Computed values

At the PBEsol level, AlB2P3 in P3m1 (remark: doubtful: it relaxed to a cell whose proportions differ from the given one's by over 8%) shows an atomic volume of 14.2 Å³/atom.
At the HSE06 level, wolframite-type ZnWO4 (under uniaxial strain of +1% in the [010] direction) shows an atomic volume of 11.1 Å³/atom. Experimentally, unstrained ZnWO4 (P2/c) has a volume of 11.03 Å³/atom (diffraction).
At the r²SCAN level, Cu2InAlSe4 in I-4 (+1.5% biaxial strain in the (001) plane) shows an atomic volume of 23.3 Å³/atom.
At the r²SCAN level, TeO3 in P6322 shows an atomic volume of 10.9 Å³/atom. When TeO3 (R-3c) is measured, the volume is 11.27 Å³/atom (diffraction).
According to r²SCAN+D3(BJ)-ATM, N2S3O2 in C2/c (at 8 gigapascals) has an atomic volume of 13.0 Å³/atom.
At the PBEsol level, As4Se3O4 in Amm2 shows an atomic volume of 15.8 Å³/atom.
According to HSE06, CaPd2Sn in C2/m has an atomic volume of 21.4 Å³/atom.
According to r²SCAN, MgMoRh2 in P4/mmm has an atomic volume of 14.7 Å³/atom.